First-principles data

With r²SCAN0, we obtain for CdI2-type I2Mg an average volume per atom of 36.0 Å^3/atom. As measured, I2Mg (P-3m1) has a volume of 34.18 Å³/atom (150 K, diffraction).